Calculated properties

Compound; Space group; Case; Functional; Remark; Result; measured
Pb2SnSe2Te; Imm2; (010) surface, 9.3 Å film; DFT-PBE; -; conduction band minimum below the vacuum level 3.74 eV; -
Hf5CN4; I4/m, tetragonal; neutral V_N, vs. pure elements, 30 atoms/cell; PET-OMat-S (machine-learned potential); -; ΔEf 3.48 eV; -
alpha-germanium monoselenide; Pnma, orthorhombic; sheet, 3L; DFT (LDA); -; conduction band minimum below the vacuum level 3.92 eV; GeSe (Pnma): electron affinity = 4.27 eV (ionisation energy less the band gap)
Al5GaSe3S3; -; sheet; DFT (LDA); doubtful; valence band maximum below the vacuum level 5.80 eV; -
aluminium oxide; -; (0001) film, ≈9-Å-thick layer; DFT-PBEsol; -; conduction band minimum below the vacuum level 1.80 eV; -
(001) magnesia surface; Fm-3m, cubic; 17.0-Å-thick slab; rigid-ion Morse (force field); -; specific surface energy 1.11 J/m2; surface energy = 1.2 J/m² (rock-salt, (001) face)
AlBN2; -; (11-20) film, ~7 Å thick ({110} of the parent cubic lattice), outermost Al replaced by Sb; optB88-vdW; -; conduction band minimum below the vacuum level 3.04 eV; -
Cs2NaCl3 (cesium sodium chloride); P-3m1, trigonal; neutral V_Na, cell size N_atoms = 24; DFT-PBEsol; -; "calculated largest Eg near the Fermi energy 4.744 eV; calculated energy separation between the highest filled and lowest empty states 0.000 eV"; -
SnSi3; R3m; (11-20) surface, 8.1 Å film, hydrogen-capped; DFT-PBEsol; -; conduction band minimum below the vacuum level 3.58 eV; -
Ga2AlAsSb2; Imm2, orthorhombic; neutral Sb_Al, vs. pure elements, 30 atoms/cell; PW91; doubtful: it includes the strain energy of another functional's geometry; ΔEf 2.06 eV; -
TiMoTe4 (titanium molybdenum telluride); P-6m2, hexagonal; Sb_Te (next to 3 Mo), 1 out of 16; PET-MAD-S 1.6 (machine-learned potential); doubtful: it includes the strain energy of another functional's geometry; ΔE_sub 0.88 eV; -
NbWReS6; Cm; sheet, 1 layer; DFT (LDA); doubtful: it includes the strain energy of another functional's geometry; ΔEf -0.99 eV atom⁻¹; -
YScAlN3 (yttrium scandium aluminum nitride); P3m1, trigonal; (11-20) surface plane, 6.4-Å-thick slab; DFT (LDA); -; conduction band minimum below the vacuum level 2.38 eV; -
ZrTiO4; Pc; (010) surface, 14.8 Å film; DFT (LDA); -; conduction band minimum below the vacuum level 4.82 eV; -
Na2LiRh3O6 (sodium lithium rhodium oxide); C2/m, monoclinic; (010) surface plane, 14.1-Å-thick slab; DFT-PBEsol; -; E_vac − EF 3.65 eV; -
ScInSiGeO7; P1, triclinic; neutral Li_i, vs. pure elements, 33 atoms/cell; SevenNet-0 (machine-learned potential); -; ΔEf -1.26 eV; -
intermetallic Pt2CuAl6; P-3m1, trigonal; -; DFT-PBE; -; "a-axis length 4.146 angstrom; unit cell dimension c 10.37 angstrom; crystal density 6.620 g cm⁻³; average distance from each atom to its closest neighbor 2.546 angstrom; shortest interatomic distance 2.529 angstrom"; -
(11-20) gallium sesquisulfide surface; R-3c, rhombohedral; 12.4-Å-thick slab; PW91; -; valence band maximum below the vacuum level 6.55 eV; -
Na2CdSi; F-43m; (110) surface, 9.9 Å film; DFT-r2SCAN; -; E_vac − EF 2.65 eV; -
intermetallic SrSnPb2; P4/mmm, tetragonal; -; MACE-MPA-0 (machine-learned potential); -; bulk modulus 33 GPa; -
TiWSi4 (titanium tungsten silicide); F222, orthorhombic; (110) surface plane, 4.0-Å-thick slab; vdW-DF2; -; E_vac − EF 4.18 eV; -
laitakarite (Bi4Se3); -; neutral V_Bi (next to 6 Se), cell size N_atoms = 28; PBE+D3(BJ); doubtful: the moment doesn't fit the electron count, so bands are partly filled on this k-mesh; "M_tot per cell 0.632 Bohr magnetons; highest spin moment of any atom 0.038 Bohr magnetons"; -
gamma-indium(II) selenide; R3m, rhombohedral; -; r2SCAN+D3(BJ); -; "a-axis length 4.021 angstrom; unit cell dimension c 25.42 angstrom"; a = 4 Å (rhombohedral, X-ray diffraction)
HfTiVN3 (hafnium titanium vanadium nitride); Imm2, orthorhombic; -; PET-OMat-S (machine-learned potential); -; average volume per atom 10.2 Å3/atom; -
Mg3Zn2O5; I4/mmm; neutral Zn vacancy, 50-atom cell; rVV10; doubtful: the moment doesn't fit the electron count, so bands are partly filled on this k-mesh; "calculated largest Eg near the Fermi energy 2.627 eV; calculated energy separation between the highest filled and lowest empty states 0.000 eV"; -
ordered PtGe0.5Si0.5; Pmc21, orthorhombic; -; PET-OMat-S (machine-learned potential); without LO-TO splitting; highest phonon wavenumber at q = 0 (without LO–TO splitting) 370 cm^-1; -
(001) intermetallic CoCu surface; P2/m, monoclinic; 6.1-Å-thick slab; WC; -; E_vac − EF 5.00 eV; -
(001) intermetallic MgCuAl2 surface; Cmcm, orthorhombic; 10.6-Å-thick slab; DFT-PBEsol; -; DOS near EF (about ±0.2 eV) 0.463 states/eV per atom; -
(11-20) ordered Ga0.2Al0.8P0.2As0.8 surface; R3m, rhombohedral; 4.0-Å-thick slab; PBEsol0; -; conduction band minimum below the vacuum level 3.23 eV; -
Ge3Si3N8; Imm2; Al substituting for Ge (4-fold site), 1 in 6; DFT-r2SCAN; -; ΔE_sub -0.89 eV; -
YSc2InN4; I4/mmm; (100) surface, 9.3 Å film; PET-OMAD-S (machine-learned potential); -; specific surface energy 0.99 J/m2; -
Au3In; I4/mmm; -; DFT-PBE; -; calculated band-gap energy 0.00 eV; -